Calculated properties

In experiments on ScCuS2 (P3m1), the smallest direct gap is 2.3 eV (optical absorption). Calculations on ScCuS₂ (R3m) with PBEsol+U yield a calculated Eg^dir of 1.696 eV.
Calculations on InBSb2 (P-4m2) (+2% uniaxial strain along [100], other dimensions held) with PET-OMat-S (machine-learned potential) yield a strain energy per atom of 2.602 meV per atom and a uniaxial stress (+ tensile, − compressive) of 1.613 GPa.
Calculations on LiAlC (F4̄3m) with PET-OMat-S+D3(BJ) (machine-learned potential) yield a lowest zone-center optical phonon frequency (negative if imaginary) of 538.2 cm^-1.
Calculations on In₂Ga₂STe₃ (P3m1) with rVV10 yield a ΔHf of -0.4 eV/atom.
With DFT (PBEsol), we obtain for In₂Te₃ (I4₁md) a lowest zone-center optical phonon frequency (negative if imaginary) of 20.86 cm^-1.
Calculations on Mo4Cr (P-1) with PBEsol+DMFT yield a largest long-lived d-shell local moment in the paramagnetic state of 0.250 μB, a largest equal-time local magnetic moment of any d shell of 1.978 μB and a mass enhancement m*/m of 1.174.
With MACE-MPA-0 (machine-learned potential), we obtain for ZrTa2Ru6In3 (Cmmm) a V/N of 17 Å³/atom.
With HSE06+D3(BJ), we obtain for 2H-NbS2 (P63/mmc) (+2.25% shear strain between [1-100] and [0001]) a lowest zone-center optical phonon frequency (negative if imaginary) of 43.57 cm^-1.
With sX-LDA, we obtain for RuAlCl6 (R-3m) (-1% uniaxial strain along [0001]) (remark: not the ground state) a net spin moment of 0.0 μB per atom.
With DFT (r2SCAN), we obtain for Au₂Pd₂SnSb (I4mm) (remark: without LO-TO splitting) a highest phonon wavenumber at q = 0 (without LO–TO splitting) of 165 cm^-1.
With DFT (r2SCAN), we obtain for TaNb₃C₂P₂ (P3m1) a density of states within about 0.2 eV of the Fermi energy of 0.325 states/eV per atom.
Calculations on NaCd₂AlSe₄ (I4̄) (at p = 2 GPa) with DFT (r2SCAN) (remark: without LO-TO splitting) yield a highest phonon wavenumber at q = 0 (without LO–TO splitting) of 368 cm^-1.
When Pd (Fm-3m) is measured, the volume is 14.71 Å³/atom (diffraction). With DFT (r2SCAN), we obtain for hcp Pd (P6₃/mmc) a V/N of 15 Å³/atom.
With MS2, we obtain for Cu₂MgSiSeSTe₂ (Cm) (remark: doubtful) a hole effective mass mh* harmonically averaged over directions of 0.499 m_0.
With HSE03, we obtain for Ca₂Mg₂AsTe₂Cl (Imm2) a V/N of 27 Å³/atom.
Calculations on NaICl (P1) with AM05 yield a calculated E_gap of 1.7 eV.
With DFT (PBEsol), we obtain for VPd2Al (Fm-3m) (on the lattice of VNi2Al) a net spin moment of 0.0 μB per atom.
Calculations on NiAs-type MgSe (-0.75% (0001) biaxial strain) with HSE12 yield a V/N of 20 Å³/atom.
Calculations on Mg₂HgZn₂S₅ (I4̄m2) (at p = 1.5 GPa) with HSEsol yield a calculated E_gap of 2.5 eV.
Calculations on AgBSe₂ (Cc) (at p = 2 GPa) with hybrid DFT (HSE06) yield a calculated E_gap of 1.8 eV.
Calculations on Mo₃Pd (Pm3̄n) with hybrid DFT (HSE06) (remark: doubtful: it includes the strain energy of another functional's geometry) yield a ΔHf of 0.1 eV/atom.
Calculations on In₂Al₂P₃Sb (R3m) (+1% (112̄0) biaxial strain) with PET-OMat-S (machine-learned potential) yield a V/N of 26 Å³/atom.
Calculations on ZrTi₄VN₆ (R3) with DFT (r2SCAN) yield an electrical resistivity at 300 K of 48 μΩ cm.
With rMS-RPBEl, we obtain for Mg₃ZnO₂S₂ (C2) a calculated E_gap of 2.8 eV.
Calculations on ordered In₀.₅Ga₀.₅Te (I4/mcm) (-1.5% strain along the [100] axis, no transverse cell relaxation) with DFT (PBEsol) yield a lowest zone-center optical phonon frequency (negative if imaginary) of -45.57 cm^-1.
With DFT (LDA), we obtain for LiInRuH₆ (P312) a calculated Eg^dir of 1.829 eV.
Calculations on Zn3CdO4 (Pm-3m) with vdW-DF3-opt2 (remark: doubtful: the cell and its end members may not have kept one structure) yield a ZnO–CdO mixing energy (Fm3̄m endmembers as reference) of 92.30 meV per atom.
Calculations on KSrRhF6 (P312) (+1.5% biaxial strain in the (11-20) plane, other dimensions held) with DFT (PBEsol) yield a strain energy per atom of 2.553 meV per atom and a mean in-plane stress σ∥ (positive = tensile) of 1.613 GPa.
With MACE-MPA-0 (machine-learned potential), we obtain for ZnB₂GeO₆ (R3̄) a V/N of 9 Å³/atom.
With DFT (LDA), we obtain for LiScAuGa (F4̄3m) a ΔHf of -0.7 eV/atom.
With hybrid DFT (HSE06), we obtain for ordered BeS₀.₅Se₀.₅ (I4̄2d) a calculated Eg^dir of 3.718 eV.
In the lab, CuCN (phase not stated) shows a density of 2.9 g/cm³ (298 K). Calculations on CuCN (P6mm) with r2SCAN+D3(BJ) yield a density of 3.368 g/cm³, an avg. NN distance rNN of 1.376 angstrom, an a of 3.267 angstrom, a c lattice constant of 4.778 angstrom and a mean Cu-site bond distance (CN = 2) of 1.808 angstrom.